First-principles data

According to LDA, ReS3TeW [P21/m] (remark: doubtful: it includes the strain energy of another functional's geometry) has a formation enthalpy of -0.54 eV per atom.
According to PBE, a substitutional Ni impurity at the Pt site (site 3 of 3) in PdPt3Si4 [Pm] (ε_biaxial = +1%, strain plane (010) in the ordered-cell basis, Ni doping level 16.7%) has an average DOS within approximately ±0.4 eV of the Fermi level of 0.271 states/eV per atom.
According to LDA, a neutral missing Ag atom (site 4 of 5) in Ag11CuSn4 [Fmm2] (supercell size: 32 atoms) has an average DOS within approximately ±0.4 eV of the Fermi level of 0.284 states/eV per atom.
At the PET-OMAD-S (machine-learned potential) level, a substitutional Bi impurity at the Sb site in GST124 [R-3m] (1 of 8 replaced) shows a substitution energy E_sub of -0.04 eV.
According to PBE, neutral Zn on the Cd site in CdHgTe3Zn [Imm2] (relative to the pure elements, supercell of 30 atoms) has an energy of formation of 0.01 eV.
According to PBEsol, hcp aluminum [P63/mmc] has an average DOS within approximately ±0.2 eV of the Fermi level of 0.430 states/eV per atom.
According to HSE06@PBE, the (11-20) surface of BaCa2S3 [P-3m1] (4.1 Å film) has a calculated electronic band gap of 3.73 eV.
According to r2SCAN, ReW3(010) surface [Immm] (film 8.9 angstroms in thickness) has an E_surf of 3.40 J m⁻².
At the PBE level, CsCl-type iron rhodium(110) surface (film 8.5 angstroms in thickness) shows a work function of 4.78 eV.
According to PBEsol, CdPbSe2(100) surface [Pmn21] (film 6.1 angstroms in thickness) has an electron affinity of 4.22 eV.
At the PBEsol level, Re2Ta(110) surface [I4/mmm] (film 4.5 angstroms in thickness) shows a mean nearest-neighbour distance of 2.532 Å, a film thickness (nucleus to nucleus) of 2.245 Å and a min. internuclear distance of 2.475 Å.
According to r2SCAN, MoSi(001) surface [P213] (film 4.9 angstroms in thickness) has an average DOS within approximately ±0.2 eV of the Fermi level of 0.548 states/eV per atom.
At the PBE+D3(BJ) level, a neutral Se-on-W antisite in WSe2 [P63/mmc] (under -1.2% of biaxial strain in the (0001) plane, 24-atom cell) (remark: doubtful: the moment doesn't fit the electron count, so bands are partly filled on this k-mesh) shows a total magnetic moment per cell of 0.559 μ_B and a largest atomic spin magnetic moment of 0.116 μ_B.
According to rev-vdW-DF2, a two-dimensional crystal of MoS4W [Pmma] (1 layer thick) has an electron affinity of 4.26 eV.
According to vdW-DF2, sodium thallide(110) surface [Pm-3m] (film 10.9 angstroms in thickness) has a work function of 2.57 eV.
Experimentally, InP (cubic, F-43m) has an electron affinity of 4.4 eV. At the PBE level, WZ indium phosphide(10-10) surface (film 7.3 angstroms in thickness) shows an electron affinity of 4.04 eV.
According to SevenNet-0+D3(BJ) (machine-learned potential), Ge substituting for Ga in GaP [P3m1] (1 in 18) has a substitution energy E_sub of 0.65 eV.
In experiments on SrRuO3 (orthorhombic distorted perovskite (GdFeO3 type), Pnma), the saturation moment per atom is 0.28 μB (high-field magnetization). At the PBE level, tetragonal SRO [I4/mcm] shows a net spin moment of 0.38 Bohr magnetons per atom.
At the r2SCAN level, tin ditelluride(001) surface [Pa-3] (film 14.9 angstroms in thickness) shows an electron affinity of 3.94 eV.
According to PBE, CrHTi(010) surface [Amm2] (film 8.0 angstroms in thickness) (remark: doubtful) has a work function of 3.68 eV.
Experimentally, SiO2 (P42/mnm) has an optical gap of 8.75 eV (single crystal, 290 K, optical absorption threshold). At the HSEsol level, stishovite (silica) [P42/mnm] shows a calculated electronic band gap of 7.46 eV.
According to LDA, S3SeW2 [Cm] (remark: doubtful: it includes the strain energy of another functional's geometry) has a formation enthalpy of -0.91 eV per atom.
At the PBEsol level, a neutral Li-on-Pb antisite in Li3Pb [Fm-3m] (32-atom cell) shows a mean radial shift ⟨Δr⟩ of the defect's first neighbours (negative if inward) of 0.100 Å and a maximum atomic displacement in the host lattice of 0.116 Å.
According to PBEsol, a neutral missing Fe atom in FeNi [R-3m] (32-atom host supercell, Ni-rich regime) has an energy of formation of 1.93 eV.